First-principles data

DFT-PBE gives ZnLi2Ge2O6 (P2) a volume per atom of 14.6 Å3/atom. DFT (LDA) gives the (100) surface of Li2Sr2CTe (Pmn21) (4.1 Å film) an IP of 2.47 eV. DFT-PBE predicts that a neutral vacant oxygen site (Va_{O}) in ceria (CeO2) (periodic cell with 24 atoms) has a mean outward displacement of first-shell atoms from the defect site of 0.084 Å and a largest displacement magnitude among host-lattice atoms of 0.189 Å. DFT-PBEsol gives FeSi-type OsSi an a of 4.749 Å, a mass density of 13.54 g/cm³, an avg. NN distance rNN of 2.380 Å and a closest atom–atom distance of 2.380 Å. Experimentally, it has a = 4.729 Å and a density of 13.71 g/cm³ (FeSi type). DFT-PBEsol gives the (010) surface of PtGe2 (Pnnm) (slab thickness = 12.4 Å) an E_surf of 1.28 J m⁻². revPBE predicts that WSSe (R3m) has a calculated band gap Eg of 0.87 eV. In the lab, WSSe (R3m) shows an optical gap of 1.77 eV (film, 1 layer, 295 K, micro-photoluminescence peak). PET-OMAD-S (machine-learned potential) predicts that the (10-10) surface of alpha-Hf (slab thickness = 10.9 Å) has an E_surf of 1.78 J m⁻². DFT-PBEsol predicts that gold incorporated on the magnesium sublattice (Au_{Mg}) (site 1 of 2) in ZnMgO2 (Pmmm) (substitution level 1/12) has an a of 3.043 Å, a b of 4.241 Å, a unit cell dimension c of 9.078 Å, an average of the 6 shortest interatomic distances from the doping site of 2.282 Å and a relative change in volume per atom of 2.222 %. PBE+D3(BJ) gives Br substituting for Se in SiSe2 (C2/c) (1 in 24) an energy of substitution of 0.94 eV. DFT-PBE predicts that the (110) surface of AlAs (slab thickness = 10.1 Å) has an IP of 5.31 eV. Experiment gives AlAs (F-43m) an ionisation energy of 6 eV. PBE+D3(BJ) gives MgK2H2F2 (I4/mmm) (remark: doubtful) a hole effective mass (harmonic mean over directions) of 2.634 m_e. DFT-PBE gives a neutral vacant aluminum site (Va_{Al}) in AlGaIn2O6 (R3) (periodic cell with 40 atoms) a mean outward displacement of first-shell atoms from the defect site of 0.240 Å and a largest displacement magnitude among host-lattice atoms of 0.292 Å.